[DFT-r2SCAN] YGaAlN3 (space group Cm): mean atomic volume = 12.8 Å3/atom
[PBE+D3] SSeSn (space group P3m1, no. 156): mean atomic volume = 25.0 Å3/atom
[PET-OMat-S (machine-learned potential)] Bi2Se3 (space group Pnma): mean atomic volume = 30.3 Å3/atom; vs experimental value: volume = 28.11 Å³/atom (diffraction)
[PET-OMat-S (machine-learned potential)] B2 ruthenium monoaluminide (space group Pm-3m, no. 221): mean atomic volume = 13.6 Å3/atom; vs experimental value: volume = 13.39 Å³/atom (diffraction)
[PET-OMat-S (machine-learned potential)] AlGa5As2Sb4 (space group C222): mean atomic volume = 28.0 Å3/atom
[DFT-PBEsol] alpha-cristobalite silicon dioxide (space group P4_32_12, no. 96): mean atomic volume = 14.9 Å3/atom; vs experimental value: volume = 14.36 Å³/atom (301 K, diffraction)
[DFT-PBEsol] KLiTa2O6 (space group R3): mean atomic volume = 12.2 Å3/atom
[DFT-PBEsol] ScInAl2O6 (space group R3): mean atomic volume = 10.0 Å3/atom
[DFT-PBEsol] tetragonal tungsten silicide: mean atomic volume = 13.4 Å3/atom; vs experimental value: volume = 13.48 Å³/atom (diffraction)
[DFT-r2SCAN] hcp Ag (space group P63/mmc): mean atomic volume = 17.4 Å3/atom; vs experimental value: volume = 17.81 Å³/atom (diffraction)
[SevenNet-0 (machine-learned potential)] Sc2BAlN4 (space group P3m1): mean atomic volume = 11.5 Å3/atom
[DFT-PBEsol] As2CoFe (space group Pmn2_1, no. 31): mean atomic volume = 12.9 Å3/atom